First-principles data

[rev-vdW-DF2] Ba3MgTa2O9 (space group P-3m1): volume = 13.7 Å³ per atom [lab value: volume 13.65 Å³/atom (diffraction)]
[BLYP] filled skutterudite Fe4P12Pr: volume = 15.0 Å³ per atom [lab value: volume 14.03 Å³/atom (diffraction)]